Zr2Sn (space group #194) by LDA+SOC => calculated band-gap energy 0.00 eV
ordered Ba0.5Ca0.5NiRuGe2 (space group #21) by BEEF-vdW => electronic density of states near the Fermi level (within about 0.2 eV) 0.441 states/eV per atom
TaCoSi (space group #216) by r²SCAN => calculated band-gap energy 1.46 eV
Sc2GeTe (space group #194) by r²SCAN (remark: without LO-TO splitting) => maximum zone-center phonon frequency (no LO-TO splitting) 269 cm^-1
AlPS4 (space group #23) by PET-OMat-S+D3(BJ) (machine-learned potential) => average volume per atom 23.6 Å³/atom [measured: AlPS4 (P222): volume 23.99 Å³/atom (diffraction)]
CaMnF6 (space group #166), on the lattice of SrMnF6 by RS-DDH => calculated band-gap energy 6.83 eV
Ir5RhSi4 (space group #12) by r²SCAN => average volume per atom 14.0 Å³/atom
CaCuPtSi2 (space group #119), -1.2% biaxial strain in the (001) plane by HSEsol => electronic density of states near the Fermi level (within about 0.2 eV) 0.366 states/eV per atom, energy difference ΔE with respect to the unstrained lattice 2.730 meV per atom, mean in-plane stress σ∥ (positive = tensile) -2.055 GPa
CdB2O4 (space group #66) by r²SCAN => CBM effective mass 0.51 m_e
NaAlAsH (space group #186) by r²SCAN => frequency of the lowest Γ-point optical mode (negative values denote imaginary frequencies) 60.03 cm^-1, average high-frequency dielectric constant 5.742, zero-frequency electronic refractive index (directional average) 2.396, ne − no -0.444
LuScCCl2 (space group #10) by HSE06+D3(BJ) => harmonic mean of the directional hole effective masses 0.832 m_e, GH 33.41 GPa, isotropic Young's modulus in the Voigt–Reuss–Hill (VRH) scheme 82.90 GPa, ω_max(Γ) of the simulation cell 615.3 cm^-1, excess enthalpy over a mechanical mixture of R-3m Lu2CCl2 and R-3m Sc2CCl2 12.95 meV per atom, Poisson's ratio (Voigt–Reuss–Hill average) 0.240
chalcopyrite AgAlSe2, +1% uniaxial strain along [001] by GGA-PBEsol (remark: doubtful) => average high-frequency dielectric constant 7.398, zero-frequency electronic refractive index (directional average) 2.720 [measured: unstrained AgAlSe2 (chalcopyrite, I-42d): refractive index 2.47]